Calculated properties

MACE-MPA-0 (machine-learned potential) gives a (11-20)-oriented surface of ordered AgTa0.5Nb0.5O3 (space group R-3, no. 148) (8.2 Å film) a surface energy of 0.78 J/m².
DFT (PBE) predicts that FePd3 (space group Pmmm) has a volume of 14.7 Å³ per atom.
DFT (PBEsol) predicts that Ca3Cu2O4Cl2 (space group I4/mmm) has a calculated band gap of 0.00 eV. As measured, it has a band gap of 1.4 eV (single crystal, 77 K, scanning tunnelling spectroscopy).
r2SCAN meta-GGA gives a neutral C interstitial in rock-salt ZrN (space group Fm-3m) (32-atom cell) a density of states within about 0.4 eV of the Fermi level of 0.288 states/eV per atom.
PET-MAD-S 1.6 (machine-learned potential) predicts that AgLi2Pb (space group F-43m, no. 216) has a volume of 18.9 Å³ per atom. In experiments on it, the volume is 18.61 Å³/atom (diffraction).
DFT (PBEsol) gives a (10-10)-oriented surface of C3TaZr2 (space group P-3m1, no. 164) (5.6 Å film) a density of states within about 0.2 eV of the Fermi level of 0.373 states/eV per atom.
rSCAN gives C7GeSi8 (space group Pm, no. 6) a density of states within about 0.4 eV of the Fermi level of 0.072 states/eV per atom.
DFT (PBEsol) predicts that Sb substituting for Ti in rhombohedral BaTiO3 (space group R3m) (1 in 7) has a lattice constant a of 5.658 Å, a lattice constant c of 6.934 Å, a mean distance from the doped site to its 3 nearest neighbours of 2.003 Å and a change in volume per atom of 0.187 %.
DFT (PBE) gives ordered Ga0.5In0.5N (space group R-3m, no. 166) a lattice constant a of 3.172 Å and a lattice constant c of 15.61 Å.
HSE03 predicts that a neutral O vacancy in rhombohedral BiFeO3 (space group R3c) (30-atom cell) has a calculated widest gap near the Fermi level of 1.235 eV, a calculated gap between filled and empty levels of 1.235 eV, a net spin moment of the cell of 0.000 μB and a largest spin moment on one atom of 3.927 μB.
r2SCAN meta-GGA predicts that AgGaTe2 (space group I-42d, no. 122) has an elastic constant C44 of 25.29 GPa, a Poisson's ratio (Hill average) of 0.323, a longitudinal speed of sound in a polycrystal of 3.495 km/s, a transverse speed of sound in a polycrystal of 1.789 km/s and an elastic Debye temperature of 190.6 K. In experiments on it, the longitudinal speed of sound is 2.99 km/s and the Debye temperature is 182 K (calorimetric, low-temperature heat capacity).
r2SCAN meta-GGA gives neutral Sb on the S site (Sb(S)) in CoSSb (space group P2_13, no. 198) (24-atom cell, from the pure elements) a formation energy of 2.29 eV.